Calculated properties

Compound	Space group	System	Functional	Remark	Calculated band gap [eV]	measured
KMg2InSe2S2	Fmm2	-	evGW0@r2SCAN	-	3.75	-
trigonal Pt2S2Se4Zr	P3m1	shear strain of +4.5% between the [11-20] and [1-100] directions	HISS	doubtful	0.22	-
trigonal AlF9Sc2	P-3m1	(0001) in-plane biaxial strain of -0.8%	DD-r2SCANH	-	13.46	-
V2Pt3Zn	P4/mmm	-1.5% uniaxial strain along [001]	PBEsol	-	0.00	-
monoclinic InScSe3	P21/m	-	DD-r2SCANH	-	2.44	-
trigonal AsIn6P3Sb2	P3m1	-	LDA	-	0.00	-
BeO	F-43m	at 4 GPa	HSE06	-	8.77	BeO (P63mc) at ambient pressure: band gap = 10.5 eV (300 K, average over anisotropy)
monoclinic AlGaS2Se	Cm	+1.2% [010] uniaxial strain	PBEsol	-	1.73	-
La3ScS6	P3m1	-	HSE06	-	2.81	-
Ga2TeSe	P-6m2	-1.2% uniaxial strain along [11-20]	HSE06+D3	-	1.10	GaTe0.5Se0.5 (alloy, monoclinic, C2/m): band gap = 1.8 eV (nanostructure, photoluminescence)
monoclinic BiS6Sb3	Cm	-	HISS	-	1.31	-
YAl3O6	R3	+1.5% uniaxial strain along [0001]	BLYP	-	4.91	-
trigonal As2Ga3P	P3m1	-	WC	-	0.70	-
RhAsSe	P213	-	GW (G0W0 from r2SCAN)	-	1.73	-
WC-type BRu	-	(10-10) in-plane biaxial strain of +2%	WC	-	0.00	-
rhombohedral Br6MgSn	R-3	(0001) in-plane biaxial strain of -3%	EV93	-	1.62	-